{"formula": "ordered Cd₀.₂Hg₀.₈S", "sg": "R3m, No. 160", "xc": "PBE", "volume [Å³/atom]": 27.1}
{"formula": "Ni₂Cu₃", "sg": "R3̄m, No. 166", "case": "+2% uniaxial strain parallel to [0001]", "xc": "EAM (force field)", "volume [Å³/atom]": 11.7}
{"formula": "half-Heusler NiMnSb", "case": "at p = 15 GPa", "xc": "PBEsol", "volume [Å³/atom]": 14.9, "experiment": "NiMnSb (F-43m) at ambient pressure: volume 17.29 Å³/atom (diffraction)"}
{"formula": "B₅N₄P", "sg": "R3m, No. 160", "case": "(0001)-plane biaxial strain: -1.5%", "xc": "GFN1-xTB (tight binding)", "volume [Å³/atom]": 6.8}